[DFT-PBE] orthorhombic TiTa (space group Cmmm): average volume per atom = 18 Å³/atom
[EAM (force field)] trigonal CoCuAl (space group P3m1) (remark: doubtful: it relaxed to a cell whose proportions differ from the given one's by over 8%): frequency of the lowest Γ-point optical mode (negative values denote imaginary frequencies) = 88.88 1/cm
[DFT-r2SCAN] rhombohedral Zn3InScO6 (space group R3m), lattice fixed to that of Zn3InGaO6: average nearest-neighbor distance ⟨dNN⟩ = 1.977 Å, average of the 6 shortest interatomic distances from the Sc site = 2.161 Å
[DFT (LDA)] orthorhombic Ge2SSe (space group Pmn2_1): calculated Eg = 0.9 eV [measured: Ge2SSe (alloy, Pnma): band gap = 1.28 eV (optical absorption)]
[DFT-PBE] tetragonal Ba2CaWS6 (space group I4/m): calculated Eg^dir = 0.493 eV
[DFT-r2SCAN] Al2TeSe, free-standing 2D crystal: frequency of the lowest Γ-point optical mode (negative values denote imaginary frequencies) = 56.46 1/cm
[MACE-MPA-0 (machine-learned potential)] trigonal WMo2 (space group P-3m1): average volume per atom = 16 Å³/atom
[DFT-PBEsol] tetragonal HfNbO4 (space group P-4m2), +1.2% axial strain in the [001] direction: near-Fermi-level density of states (DOS, window half-width ≈ 0.2 eV) = 0.647 states/eV per atom, energy relative to the unstrained structure = 1.150 meV/atom, uniaxial stress (tension positive) = 3.496 GPa
[DFT-PBEsol] orthorhombic tungsten dioxide (space group Cmcm): average volume per atom = 10 Å³/atom [measured: WO2 (P21/c): volume = 11.09 Å³/atom (diffraction)]
[PW91] NiAs-type nickel(II) telluride (space group P6_3/mmc), +1% biaxial (0001) strain at constant perpendicular cell length: near-Fermi-level density of states (DOS, window half-width ≈ 0.2 eV) = 0.614 states/eV per atom, average vF = 4.869 10⁵ m/s, energy relative to the unstrained structure = 3.134 meV/atom, average in-plane normal stress (+ tensile, − compressive) = 2.208 GPa
[vdW-DF] CuAu-type LiBi: elastic stiffness coefficient c13 = 19.95 GPa, elastic stiffness coefficient c33 = 36.41 GPa, elastic stiffness coefficient c44 = 6.24 GPa, Voigt-Reuss-Hill Poisson ratio ν_VRH = 0.354, polycrystalline longitudinal sound velocity = 2.508 km s⁻¹, polycrystalline shear wave velocity = 1.193 km s⁻¹
[PBE+D3] trigonal In2NAs (space group P3m1), biaxial ε∥ = -0.5%, (0001) plane: average volume per atom = 22 Å³/atom
[MS2] rhombohedral CoCu2Al2 (space group R3m): near-Fermi-level density of states (DOS, window half-width ≈ 0.2 eV) = 0.511 states/eV per atom, spin polarisation near the Fermi level = -15.40 %, maximum local spin moment = 1.503 μB
[DFT-PBE] monoclinic Sn2Ge3Te5 (space group C2/m): average volume per atom = 30 Å³/atom
[HSEsol] tetragonal Ni2ZnO4 (space group I4_1/a): maximum local spin moment = 0.869 μB
[SevenNet-l3i5 (machine-learned potential)] Pb2SnTiO6 (space group P4/mmm): bulk modulus = 153 GPa